Calculated properties

| Compound | Space group | Case | Theory | Remark | Highest optical phonon frequency at Γ [1/cm] | experiment |
|---|---|---|---|---|---|---|
| MgCa2S3 | No. 164 | - | PET-MAD-S 1.6 (machine-learned potential) | without LO-TO splitting | 352 | - |
| open-framework Si (Si24) | No. 63 | -1% biaxial strain in the (010) plane | SevenNet-0 (machine-learned potential) | without LO-TO splitting | 435 | unstrained Si (diamond cubic, Fd-3m): highest zone-centre phonon 520 cm⁻¹ (single crystal, micro-Raman) |
| ordered Ga0.75Al0.25P0.5Sb0.5 | No. 35 | +1.5% uniaxial strain along [001] | B3LYP | without LO-TO splitting | 367 | - |
| H2InBr5 | P1 | - | PET-OMat-S+D3(BJ) (machine-learned potential) | without LO-TO splitting | 2235 | - |
| IrLaH6 | No. 166 | +2.4% biaxial strain in the (11-20) plane, other dimensions held | r2SCAN | without LO-TO splitting | 2135 | - |
| GeS2 | No. 43 | +1.6% uniaxial strain along [010], other dimensions held | PBEsol | without LO-TO splitting | 427 | - |
| AlMo2 | No. 164 | - | HSE06 | without LO-TO splitting | 314 | - |
| Ni3IrLu2 | No. 166 | - | HSE06 | without LO-TO splitting | 283 | - |
| ScLiC | No. 216 | - | PBEsol | without LO-TO splitting | 521 | - |
| BaHfBi2 | R-3m | -2% biaxial strain in the (0001) plane | HSE06 | without LO-TO splitting | 134 | - |
| ZnMg5O6 | No. 123 | at 6 GPa | PBEsol | without LO-TO splitting | 672 | - |
| ordered Mg0.5Cd0.5S0.5Se0.5 | No. 156 | -1% biaxial strain in the (0001) plane | r2SCAN | without LO-TO splitting | 317 | - |
| ordered Rb1.5K0.5S | No. 115 | - | PET-OMat-S (machine-learned potential) | without LO-TO splitting | 172 | - |
| GaZnPdRu | No. 47 | - | BEEF-vdW | without LO-TO splitting | 238 | - |
| Ni2AuSn | Fm-3m | - | PBEsol | without LO-TO splitting | 199 | - |
| ordered Hf0.25Zr0.25Ti0.5Si | No. 6 | - | PET-OMat-S (machine-learned potential) | without LO-TO splitting | 413 | - |
| ZnRuNbHf | No. 139 | +3.38% shear strain between [001] and [110] | r2SCAN | without LO-TO splitting | 219 | - |
| AgCaSeCl | No. 166 | +3% biaxial strain in the (0001) plane, other dimensions held | rVV10 | without LO-TO splitting | 224 | - |
| Ni2TaSi3 | No. 115 | - | LDA | without LO-TO splitting | 381 | - |
| AlFe4VSi2 | No. 166 | - | r2SCAN | without LO-TO splitting | 397 | - |
| ordered Mg0.5Hg0.5S | No. 166 | - | PET-OMAD-S (machine-learned potential) | without LO-TO splitting | 377 | - |
| NaK2Sb | No. 216 | - | PET-OMat-S (machine-learned potential) | without LO-TO splitting | 126 | - |
| ordered CdSnS0.5SeTe0.5 | No. 25 | on the lattice of Sn2Pb2SSe2Te | PBEsol | without LO-TO splitting | 194 | - |
| α-MoB | - | +1.6% biaxial strain in the (100) plane, other dimensions held | MACE-MPA-0 (machine-learned potential) | without LO-TO splitting | 600 | - |